crystal & space group & theory & cell volume per atom [Å^3/atom] & expt. \\
\hline
CsNdZnTe3 & Cmcm & r2SCAN+rVV10 & 37.1 & volume 36.83 Å³/atom (153 K, diffraction) \\
LaCm$_2$N$_3$ & C2/m & r²SCAN & 16.8 & - \\
Pd6AlSn2 & P-62m & r²SCAN & 16.2 & - \\
C15H12N2OS & P-1 & r2SCAN+rVV10 & 9.7 & - \\
PuS2Cl2 & C2/m & r2SCAN+rVV10 & 26.4 & - \\
Ga$_2$NiPr & Cmmm & r²SCAN & 19.2 & - \\
Fe3Cr2Si3O12 & Cc & r2SCAN+U & 10.0 & Fe3Cr2Si3O12 (Ia-3d): volume 9.93 Å³/atom (diffraction) \\
RhCoCsF$_6$ & Imma & r2SCAN+U & 15.9 & - \\
GaCuY$_2$ & Fm$\bar{3}$m & r²SCAN & 22.0 & - \\
CoNdSb$_2$ & P4/nmm & r²SCAN & 23.7 & - \\
C$_7$H$_6$CuMo$_2$N$_4$O$_7$ & P$\bar{1}$ & r2SCAN+rVV10 & 10.1 & - \\
Tb$_2$GeTaN$_5$ & Cmc2$_1$ & r²SCAN & 12.1 & - \\